| Compound | Space group | Case | lab value | Method | Remark | Theoretical minimum direct band gap [eV] |
|---|---|---|---|---|---|---|
| ordered InGa0.5Al0.5O3 | #146 | under biaxial strain of -1.5% in the (0001) plane | - | HSE06@PBE | - | 3.937 |
| NiRb2Te2 | #71 | [100]–[010] shear strain: +3% | - | PBE | - | 0.636 |
| ordered Ge0.75Si0.25 | #187 | +2% uniaxial deformation along [0001] | - | PBEsol | doubtful: the gap is so narrow that the bands may be crossed or inverted | 0.184 |
| SnHfO4 | #166 | at a pressure of 8 GPa | - | r²SCAN | - | 3.519 |
| ordered LiTa0.5Nb0.5O3 | #146 | +2% uniaxial deformation along [0001] | - | PBE | - | 3.462 |
| ordered CuGa0.5In0.5Se2 | #82 | - | - | r²SCAN | - | 0.332 |
| MgGeN2 | R-3m | +1.6% uniaxial strain along [0001] | MgGeN2 (Pna21): band gap = 4.28 eV (film, optical transmittance) | HSEsol | - | 3.768 |
| cubic Pb2MgTeO6 | - | under biaxial strain of +1.5% in the (001) plane | - | r²SCAN | - | 3.301 |
| AlGa2As3 | #44 | - | - | LDA (VWN) | - | 0.459 |
| InSc2N3 | #139 | - | - | HSEsol | - | 1.575 |
| HfSnGe2O8 | I-4m2 | - | - | PBE | - | 2.105 |
| HgCuAuI4 | #16 | fixed AgCuHgI4 cell | - | HSEsol | - | 1.305 |
| cubic perovskite PTO | - | - | - | GW (G₀W₀@PBE) | - | 3.066 |
| silicon carbide | #156 | under biaxial strain of -1.2% in the (10-10) plane | unstrained SiC (cubic, F-43m): smallest direct gap = 6.0 eV (300 K) | HSE06@PBE | - | 3.882 |
| BAl2N3 | #156 | - | - | HSE06@PBE | - | 5.435 |
| AlBN2 | C2/m | - | - | vdW-DF-C09 | doubtful: it relaxed to a cell whose proportions differ from the given one's by over 8% | 1.989 |
| ordered Si0.5Sn0.5 | #166 | - | - | PBE | - | 0.364 |
| MoSe2 | - | sheet, +1.5% biaxial strain in its plane | - | HSE06@PBE | - | 1.717 |
| 2H-aluminum nitride | - | - | band gap = 6.02 eV (298 K, direct) | rev-vdW-DF2 | - | 4.184 |
| Pb2ZrHfO6 | P4/mmm | - | - | optB86b-vdW | - | 2.343 |
| MgBaOS | #160 | fixed SrMgOS cell | - | HSE06@PBE | - | 3.967 |
| Al3B5N8 | #25 | - | - | LDA | - | 2.870 |
| ordered In0.75Ga0.25Se0.5S0.5 | #156 | under biaxial strain of +1.5% in the (0001) plane | - | PBE0@PBE | - | 1.245 |
| Al3Ga2InN6 | #8 | under biaxial strain of +1.2% in the (010) plane | - | PBE | - | 1.762 |